DFT results

According to PBE+D3(BJ), zinc-blende gallium phosphide has a mean atomic volume of 20.7 A^3/atom. Experiment gives GaP (F-43m) a volume of 20.24 Å³/atom (diffraction).

At the PW91 level, a nanosheet of titanium diselenide (TiSe2) (both in-plane lattice constants changed by -1.2%) shows a vacuum work function of 5.38 eV.